First-principles data

| Compound | Symmetry | Case | Theory | Remark | Result | lab value |
|---|---|---|---|---|---|---|
| TaTiSi2 | Cmmm | (001)-plane biaxial strain: -3% | PET-OMat-S (machine-learned potential) | - | strain energy 17.54 meV/atom; mean in-plane stress σ∥ (positive = tensile) -6.232 GPa | - |
| AuGaSe2 | P3m1 | - | PBEsol | - | ΔHf -0.19 eV atom⁻¹ | - |
| PbFe2HfO6 | R32 | - | PBEsol | - | ΔHf -1.74 eV atom⁻¹ | - |
| PbTiS3 | - | 2D slab | rev-vdW-DF2 | doubtful | workfunction 6.60 eV | - |
| orthorhombic tridymite (silicon dioxide) | C222_1 | -2% uniaxial deformation along [001] | r2SCAN | - | theoretical Eg^dir 6.206 eV | unstrained SiO2 (P42/mnm): optical gap 8.75 eV (single crystal, 290 K, optical absorption threshold) |
| Mn2PF | R-3m | using the Ni2PF cell parameters | PBEsol | - | net magnetic moment μ 1.32 μB/atom | - |
| Hf2V2CN3 | C2/m | +3% biaxial strain in the (100) plane | r2SCAN | - | DOS near EF (about ±0.2 eV) 0.562 states/eV per atom; strain energy 30.39 meV/atom; mean in-plane stress σ∥ (positive = tensile) 14.87 GPa | - |
| B20 cobalt monosilicide | P2_13 | at 4 GPa | RPBE | - | theoretical energy gap 0.00 eV | - |
| Bi2O3 | R-3c | on the lattice of Cr2O3 | HSE06 | - | theoretical energy gap 0.00 eV | Bi2O3 (phase not stated): band gap 2.8 eV (n-type) |
| CsCl-type caesium iodide | Pm-3m | at 4 GPa | PBEsol+D3(BJ) | - | electron effective mass 0.40 m₀ | CsI (CsCl type, Pm-3m) at ambient pressure: electron mass 0.96 m_e (polaron mass) |
| PtNi2 | C2/m | - | PBE | - | ΔHf -0.05 eV atom⁻¹ | - |
| Ca2CdZnO4 | P4/mmm | - | PBEsol | - | mean atomic volume 12.5 Å³/atom | - |